DFT results

formula & space group & system & expt. & theory & volume per atom [Å³/atom] \\
\hline
monoclinic AgC$_{5}$N$_{6}$H$_{3}$ & No. 14 & under uniaxial strain of -1.2% in the [001] direction & unstrained AgC5N6H3 (P21/c): volume 10.72 Å³/atom (273 K, diffraction) & DFT (r2SCAN) & 11 \\